Simulation summary

| compound | space group | system | theory | remark | result | experiment |
|---|---|---|---|---|---|---|
| LiAgCl2 | P4/mmm | - | DFT (PBEsol) | without LO-TO splitting | top zone-centre optical mode 210 cm-1 | - |
| germanium-I(111) surface | - | H-terminated 9.9 Å slab | DFT (PBEsol) | - | electron affinity 4.02 eV | - |
| VMoB4 | Pmmm | Nb-on-vanadium substitution (Nb_V), site fraction 1/4 | DFT (PBE) | doubtful: it includes the strain energy of another functional's geometry | substitution energy 0.24 eV | - |
| KYS2(11-20) surface | R-3m | slab thickness = 8.1 Å | SCAN | doubtful: it includes the strain energy of another functional's geometry | γ_surf 0.76 J m-2 | - |
| boron nitride | P-6m2 | nanosheet, 4-layer-thick film | GLLB-SC | - | theoretical direct band gap 7.570 eV | BN (hexagonal (h-BN), P63/mmc): smallest direct gap 6.4 eV (film, 300 K, photocurrent spectroscopy) |
| In3Ga2P4As(010) surface | Imm2 | slab thickness = 4.1 Å | DFT (PBEsol) | - | γ_surf 0.58 J m-2 | - |
| molybdenum(110) surface | Im-3m | slab thickness = 11.2 Å | DFT (PBE) | - | nearest-neighbor distance averaged over all atoms 2.661 Å; distance between the top and bottom atomic planes of the slab 8.736 Å; shortest nearest-neighbor distance 2.643 Å | - |
| SnSiO4 | Pmmm | - | SCAN | - | heat of formation -2.19 eV/atom | - |
| Sr2HfZrO6 | P21/c | (001) surface, 11.7 Å film | DFT (PBE) | - | electron affinity 2.08 eV | - |
| Ga4Al3As7 | Cm | neutral Ga vacancy (site 4 of 4), 42-atom cell, from the pure elements | DFT (PBEsol) | - | defect formation enthalpy ΔHf 3.45 eV | - |
| Bi2Sb2Se3TeS2 | Pm | nanosheet, layer number N = 1 | PBE+D3(BJ) | doubtful | electron affinity 4.93 eV | - |
| Hf2TiN3(10-10) surface | P-3m1 | slab thickness = 8.1 Å | DFT (PBEsol) | - | E_vac − EF 4.08 eV | - |